Q: What does rVV10 give for Ti4S5Te3 (#156)?
A: The atomic volume is 23.0 Å3/atom.

Q: What does HISS give for rhombohedral LaNiO3?
A: The net magnetic moment μ is 0.20 μB/atom.

Q: What does mBJ give for AlY2LuO6 (#156)?
A: The calculated VBM–CBM gap is 4.91 eV.

Task: estimate the SevenNet-l3i5 (machine-learned potential) result for Hf3TaCN3 (#221).
Answer: E_f -1.42 eV/atom

Task: estimate the GGA-PBEsol result for K2NaSb (#216) (remark: doubtful).
Answer: direction-averaged optical dielectric constant 8.024 and polarization-averaged long-wavelength refractive index 2.833

Task: estimate the r²SCAN result for HfZr2TiO8 (#111) (under biaxial strain of -1% in the (100) plane).
Answer: energy relative to the unstrained structure 3.052 meV/atom and mean in-plane normal stress in the tension-positive convention -4.571 GPa

Q: What does GGA-PBEsol give for Ag2TlBiI4Br2 (P1)?
A: The arithmetic mean of the Voigt and Reuss shear moduli is 4.13 GPa, the Young's modulus (Voigt–Reuss–Hill average) is 11.37 GPa, the Poisson's ratio (Voigt–Reuss–Hill average) is 0.375, the longitudinal wave speed cL in a polycrystal is 1.879 km s⁻¹ and the vt (polycrystal) is 0.840 km s⁻¹.

Q: What does HSE give for BaSrRhNiO6 (#216)?
A: The net magnetic moment μ is 0.50 μB/atom.

Q: What does HSE give for Ga2S2Te (R3m)?
A: The calculated VBM–CBM gap is 0.00 eV.

Q: What does HSE give for WNi2 (#191) (remark: doubtful: it includes the strain energy of another functional's geometry)?
A: The E_f is 0.13 eV/atom.

Task: estimate the HSE result for SrAl3Si (#107).
Answer: atomic volume 21.3 Å3/atom

Task: estimate the GGA-PBEsol result for CaV2PdO8 (#147).
Answer: E_f -2.00 eV/atom

Task: estimate the r²SCAN result for Zn4GaSi (#47).
Answer: density 6.623 g/cm^3, average nearest-neighbor distance 2.670 Å, unit cell dimension a 2.670 Å, unit cell dimension b 3.891 Å, cell length c 8.671 Å and Si-site bond length averaged over the 12 nearest neighbours 2.753 Å

Task: estimate the HSE result for Zr4STe7 (#156) (remark: doubtful: it includes the strain energy of another functional's geometry).
Answer: E_f -1.01 eV/atom

Q: What does HSE give for CsTlIn2I4 (#10)?
A: The calculated lowest direct bandgap is 2.764 eV.

Task: estimate the r²SCAN result for InZn (#227).
Answer: atomic volume 21.1 Å3/atom

Q: What does PET-OMat-S+D3(BJ) (machine-learned potential) give for CaAgSeI (#166)?
A: The atomic volume is 28.4 Å3/atom.

Q: What does r2SCAN+D3(BJ)+SOC give for SbN2Se2 (C2/m)?
A: The N(E) within ~0.4 eV of EF is 0.318 states/eV per atom.

Task: estimate the r²SCAN result for MnPt7 (#225) (remark: not the ground state).
Answer: atomic volume 15.2 Å3/atom

Q: What does HSE give for SrRhO6I (#149)?
A: The calculated VBM–CBM gap is 3.62 eV.

Q: What does r²SCAN give for KSr2O6I (R-3) (+0.75% biaxial strain in the (11-20) plane)?
A: The lowest q = 0 optical phonon frequency ν_opt (minus sign if imaginary) is 82.24 cm⁻¹, the direction-averaged optical dielectric constant is 3.067 and the polarization-averaged long-wavelength refractive index is 1.751.

Task: estimate the GGA-PBEsol result for TiCo2Al2 (#139) (under an applied pressure of 6 GPa).
Answer: atomic volume 12.5 Å3/atom

Q: What does HSE give for magnesium aluminate spinel?
A: The atomic volume is 9.4 Å3/atom.
Experimentally, MgAl2O4 (Fd-3m) has a volume of 9.87 Å³/atom (diffraction).

Q: What does GGA-PBEsol give for Mg4IrCu (#97)?
A: The N(E) within ~0.2 eV of EF is 0.216 states/eV per atom, the arithmetic mean of the Voigt and Reuss shear moduli is 38.76 GPa, the Young's modulus (Voigt–Reuss–Hill average) is 98.51 GPa, the C11 is 105.3 GPa, the C12 is 67.28 GPa and the C13 is 41.32 GPa.